Simulation summary

germanium monosulfide in #63 / rev-vdW-DF2 / formation energy -0.36 eV/atom; vs experimental value: GeS (orthorhombic, Pnma): formation enthalpy = -69 kJ/mol
W2MoO9 in #123 / PBEsol / formation energy -2.14 eV/atom
SiSn in P63mc / LDA+SOC (remark: doubtful: it includes the strain energy of another functional's geometry) / formation energy 0.17 eV/atom
Ni2MnIn in #131 / PBE / formation energy -0.06 eV/atom; vs experimental value: Ni2MnIn (Fm-3m): formation enthalpy = -98 kJ/mol (give or take 0.021, by direct reaction calorimetry)
ZnCdGe2O6 in #146 / PBEsol (remark: doubtful: it includes the strain energy of another functional's geometry) / formation energy -1.56 eV/atom
In3Ga2AlSb6 in #8 / WC (remark: doubtful: it includes the strain energy of another functional's geometry) / formation energy -0.08 eV/atom
TiTaMo2 in P4/mmm / PET-OMAD-S (machine-learned potential) / formation energy -0.11 eV/atom
GeHgSTe in #123 / PBEsol / formation energy -0.04 eV/atom
Li8SiO6 in P63cm / PBEsol / formation energy -2.23 eV/atom
La2Ag4ZnAl in #166 / PBE / formation energy -0.23 eV/atom
CoPt2Fe in #119 / WC (remark: doubtful: it includes the strain energy of another functional's geometry) / formation energy -0.12 eV/atom
Y2Ge2Te5 in #156, ordered, space group P3m1, 36% unlike pairs / rVV10 / formation energy -0.76 eV/atom